| Formula | Space group | System | Theory | Remark | Result | experiment |
|---|---|---|---|---|---|---|
| zinc-blende boron monoarsenide | - | single point on the r2SCAN geometry | AFQMC | in a supercell of 8 atoms, carried to the infinite crystal by the RPA | volume 13.6 Å³ per atom | volume = 13.63 Å³/atom (diffraction) |
| beta-PbO2 | P42/mnm | - | revTPSS | - | lattice constant a 5.030 Å; lattice constant c 3.427 Å | a = 4.946, c = 3.379 Å (rutile) |